DFT results

Crystal & Space group & System & observed & Method & Result \\
\hline
CdCN2 & R-3m & -0.8% biaxial strain in the (11-20) plane & - & LDA & theoretical minimum vertical band gap 2.431 eV \\
LiCaCoH6 & F-43m & -2% biaxial strain in the (110) plane & - & LDA & theoretical minimum vertical band gap 1.817 eV \\
RbBr3 & P-1 & on the lattice of KBr3 & - & r²SCAN+SOC & theoretical minimum vertical band gap 1.997 eV \\
ordered MgS0.5Te0.5 & P3m1 & - & - & evGW0@r²SCAN & theoretical minimum vertical band gap 3.266 eV \\
KZrF5 & Immm & (001) plane strained biaxially by -1.5%, remaining dimensions unchanged & - & SG4 & theoretical minimum vertical band gap 6.115 eV \\
Cu2S3 & Fdd2 & in the Ag2S3 lattice & - & GGA-PBEsol & theoretical minimum vertical band gap 1.180 eV \\
ordered Mg0.25Cd0.75S & P-43m & - & - & HSE & theoretical minimum vertical band gap 2.674 eV \\
In5P3AsSb & Cm & biaxially strained by +2.25% in the (001) plane & - & HSE & theoretical minimum vertical band gap 0.536 eV \\
MgZn5CdSe7 & Cm & - & - & HSE & theoretical minimum vertical band gap 2.281 eV \\
wolframite-type ScNbO4 & P2/c & +1% biaxial strain in the (001) plane & unstrained ScNbO4 (monoclinic wolframite-type, P2/c): band gap = 4.8 eV (powder, UV-vis diffuse reflectance) & HSE & theoretical minimum vertical band gap 5.161 eV \\
MgCN2 & R-3m & - & - & LDA & theoretical minimum vertical band gap 4.501 eV \\
Ga3P2As & I-4m2 & biaxially strained by -1% in the (001) plane & - & HSE & theoretical minimum vertical band gap 2.259 eV; E_strain 2.047 meV/atom; mean in-plane normal stress in the tension-positive convention -1.415 GPa \\